DFT results

r2SCAN-L run on Zn5Pb2S4Se3 (R3m) finished: calculated band gap E_g = 0.36 eV
DFT (r2SCAN) run on BaMg5Hg2 (Immm) finished: ΔE_f = -0.28 eV atom⁻¹
DFT (r2SCAN) run on CrMoSb4 (Cm) finished: d_min(Cr–first shell) = 2.733 Å, first-shell Cr bond distance (max.) = 3.054 Å
TPSSh run on C10H8BrN3O2 (P21/m) finished: calculated lowest direct bandgap = 3.167 eV
SevenNet-l3i5 (machine-learned potential) run on IrCo4Ni3 (C2/m) finished: lowest optical phonon frequency at Γ (imaginary shown as negative) = 77.92 cm-1
BEEF-vdW run on W2MoPt (R-3m) (remark: doubtful: it includes the strain energy of another functional's geometry) finished: ΔE_f = 0.22 eV atom⁻¹
MACE-MPA-0 (machine-learned potential) run on WV2Ti (Immm) finished: K_0 = 176 GPa
HSE06+BSE run on Sc2GaF9 (P-3m1) finished: binding energy of the first direct exciton = 2.680 eV, lowest bright exciton energy = 6.484 eV, refractive index at λ = 589 nm from the Bethe–Salpeter equation = 1.511
DFT (PBEsol) run on ZrW3S7Se, atomically thin sheet finished: N(E) within ~0.2 eV of E_F = 0.430 states/eV per atom
hybrid DFT (HSE06) run on FeCrSrP2 (I-4m2) finished: calculated band gap E_g = 0.00 eV
DFT (PBEsol) run on PtCdLa2O6 (R-3), under uniaxial strain of +2.4% in the [1-100] direction finished: average volume per atom = 13.6 Å³ per atom
DFT (r2SCAN) run on IrZrLiSi (F-43m) finished: harmonic mean of the directional hole effective masses = 0.652 m0
DFT (r2SCAN) run on tetragonal magnesium orthotitanate finished: density = 3.559 g/cm3, mean distance to the closest neighbouring atom = 1.952 Å, lattice parameter a = 5.974 Å, unit-cell parameter c = 8.393 Å, mean radius of the first coordination shell around the magnesium site = 2.038 Å; vs experiment: density = 3.52 g/cm³ (tetragonal), a = 5.975, c = 8.414 Å (powder diffraction)
DFT (r2SCAN) run on GaInCdGeN4 (I-4), under uniaxial strain of -1% in the [100] direction finished: average volume per atom = 13.2 Å³ per atom
DFT (PBEsol) run on GeSi5 (C222) finished: ΔE_f = 0.01 eV atom⁻¹
r2SCAN+D4 run on C18H10Cl2O2S2 (P-1), 3 GPa (remark: doubtful) finished: harmonic mean of the directional hole effective masses = 3.098 m0
DFT (r2SCAN) run on CoLaBa2O6 (Fm-3m), biaxially strained by -1% in the (001) plane finished: average volume per atom = 14.4 Å³ per atom
DFT (PBEsol) run on ordered K1.5Na0.5AuAs (Pm), 8 GPa finished: average volume per atom = 22.4 Å³ per atom
DFT (PBEsol) run on SnAl2BaO6 (R-3), with the lattice vectors of BaAl2PbO6 finished: harmonic mean of the directional hole effective masses = 1.946 m0
DFT (PBEsol) run on BiPbIn (Cm) finished: average volume per atom = 29.8 Å³ per atom
PET-MAD-S 1.6 (machine-learned potential) run on CaAu5Si2 (Immm) (remark: without LO-TO splitting) finished: highest optical phonon frequency at Γ = 361 cm-1
DFT (r2SCAN) run on Pb2Cd3SeTe4 (Cm) finished: ΔE_f = -0.47 eV atom⁻¹
LAK run on VHfTa2C3 (Cm) finished: N(E) within ~0.2 eV of E_F = 0.411 states/eV per atom
DFT (r2SCAN) run on Cr2Y2Si3 (C2/m) finished: ΔE_f = -0.21 eV atom⁻¹
MACE-MPA-0 (machine-learned potential) run on Al2AgPd6 (Fmmm) finished: average volume per atom = 15.3 Å³ per atom
PET-OMAD-S (machine-learned potential) run on ZnRu4Ni2Hf (Amm2), biaxially strained by -2.25% in the (001) plane finished: strain energy E_s = 15.95 meV atom⁻¹, mean in-plane normal stress in the tension-positive convention = -8.648 GPa
DFT (PBEsol) run on corundum-type In2O3 (R-3c) finished: average electron effective mass = 0.15 m0; vs experiment: In2O3 (Ia-3): electron mass = 0.3 m_e (density-of-states)
DFT (PBEsol) run on CoVSi (F-43m) finished: K_0 = 211 GPa
DFT (r2SCAN) run on VNb2ZrSi4 (Pmmm), at 12 GPa finished: N(E) within ~0.2 eV of E_F = 0.493 states/eV per atom
DFT (r2SCAN) run on SnTa4C2Se (P-6m2), under uniaxial strain of +1.5% in the [1-100] direction finished: lattice parameter a = 3.380 Å, unit-cell parameter c = 12.55 Å, density = 12.74 g/cm3, mean distance to the closest neighbouring atom = 2.364 Å, d_min(C–first shell) = 2.195 Å, first-shell C bond distance (max.) = 2.225 Å
M08-SO run on C2H6Cd (P2_1/c) finished: calculated lowest direct bandgap = 6.887 eV
DFT (r2SCAN) run on PbFeCaSrO6 (F-43m) finished: net magnetization = 0.40 μB/atom